Computed values

## tetragonal Al2Se5 (No. 87), under uniaxial strain of -1% in the [100] direction
PBEsol results
remark: without LO-TO splitting
ω_max(Γ): 399 cm-1

## VZn3 (Fm-3m)
HSE06 results
cell volume per atom: 14.8 Å3/atom
experiment: VZn3 (Pm-3m): volume = 14.24 Å³/atom (diffraction)

## B27 TiSi, +0.5% isotropic strain within the (001) plane
BEEF-vdW results
calculated energy gap: 0.00 eV
experiment: unstrained TiSi (Pnma): band gap = 0 eV (metallic, no gap)

## monoclinic Rb2Te5 (No. 12)
PBEsol results
remark: without LO-TO splitting
ω_max(Γ): 145 cm-1

## monoclinic ordered Hg0.25Cd0.75S0.25Se0.75 (No. 8)
PBEsol results
compression modulus: 54 GPa

## rhombohedral ordered Hg0.4Cd0.6S0.8Se0.2 (No. 160), +3% isotropic strain within the (0001) plane
r²SCAN results
remark: without LO-TO splitting
ω_max(Γ): 279 cm-1

## tetragonal TaAgCu2 (No. 123)
rSCAN results
cell volume per atom: 14.6 Å3/atom

## orthorhombic ordered Ba0.5Sr2.5SiO5 (No. 42), -3.6% isotropic strain within the (001) plane
PBEsol results
remark: without LO-TO splitting
ω_max(Γ): 938 cm-1

## tetragonal AlTiTa (No. 129), in the unit cell of MgTiTa
HSE06 results
calculated energy gap: 0.00 eV

## triclinic CsYIn2I4Br2 (No. 1), under uniaxial strain of +2% in the [001] direction, other dimensions fixed
HSE06 results
calculated energy gap: 3.05 eV

## tetragonal ordered Ta2W0.5Mo0.5 (No. 123)
r²SCAN results
cell volume per atom: 17.2 Å3/atom

## orthorhombic LaPdGaAl2 (No. 44)
r²SCAN results
electron-phonon coupling constant λ: 0.468
electronic mean free path at T = 300 K: 6.351 nm

## Mg4Mn4Si3Ge (I4mm), +1.5% uniaxial strain along [110]
r²SCAN results
remark: not the ground state; doubtful: the cells may be in different spin or electronic states, so their differences needn't come from the stated change
near-Fermi-level density of states (DOS, window half-width ≈ 0.4 eV): 0.507 states/eV per atom
spin polarization ratio near the Fermi energy: -0.52 %
highest spin moment of any atom: 3.269 μB
strain energy per atom: -2.118 meV atom⁻¹
uniaxial stress σ (positive in tension): -1.193 GPa

## Ga2GeTe4 (C2/m)
LDA results
cell volume per atom: 26.8 Å3/atom

## orthorhombic Sc2InN3 (No. 71), -0.8% isotropic strain within the (010) plane
HSE06 results
calculated energy gap: 2.29 eV

## tetragonal Ti2TaIr (No. 131)
PBEsol results
compression modulus: 209 GPa